Within r2SCAN, PbCd₄S₄Se in R3m, rhombohedral is found to have a computed band-gap energy of 1.5 eV.

Within HSE06, Ni₆Ru₃W₂Mo in C2/m, monoclinic is found to have a computed band-gap energy of 0.0 eV.

Within HISS, orthorhombic nickel monosilicide in Pnma, orthorhombic (+2.25% strain applied along the [010] axis) is found to have a computed band-gap energy of 0.0 eV. As measured, unstrained NiSi (Pnma) has a band gap of 0 eV (a metal, no gap).

WKCsO₂F₄ in Cm, monoclinic ((001) plane strained biaxially by +3%) was studied in HSE06, where its computed band-gap energy equals 4.8 eV.

InCuAgY in F-43m, cubic (lattice parameters set to ScAgCuIn values) was studied in HSE06, where its computed band-gap energy equals 0.0 eV.

AlGa₂P₃ in P6₃mc, hexagonal was studied in B3PW91, where its computed band-gap energy equals 2.6 eV.

Within r2SCAN, B2 CoAl in Pm-3m is found to have a computed band-gap energy of 0.0 eV. When CoAl (Pm-3m) is measured, the band gap is 0 eV (metallic, no gap).

Within HISS, InPd₂F₈ in C2/m, monoclinic (+0.5% strain applied along the [010] axis) is found to have a computed band-gap energy of 0.0 eV.

Within LDA, ZrNb2W3 in P4/mmm is found to have a computed band-gap energy of 0.0 eV.

Within PBEsol, In₈Au₂PdNi in I4/mmm, tetragonal is found to have a computed band-gap energy of 0.0 eV.

Within HSE06, Cu₃Mg₂Sb in P-3m1, trigonal is found to have a computed band-gap energy of 0.0 eV.

Within HISS, Rh₂CoTa in P4/mmm, tetragonal is found to have a computed band-gap energy of 0.0 eV.